Calculated properties

HSE06 run on TaCrO4 in I4_1md, no. 109 finished: theoretical band gap = 3.75 eV [experiment: TaCrO4 (alloy, P42/mnm): band gap 2.82 eV (UV-vis diffuse reflectance)]
PBE0@PBE run on diamond-cubic Ge in Fd-3m, no. 227, (001) face, film thickness: 5.7 Å, termination: H finished: theoretical band gap = 3.45 eV
optB86b-vdW run on In3PAsSb in Cm, (010) surface, 8.9 Å film finished: theoretical band gap = 0.89 eV
PBE run on ZnCdSb3I in Cc, no. 9, (010) face, film 15.0 angstroms in thickness finished: theoretical band gap = 0.43 eV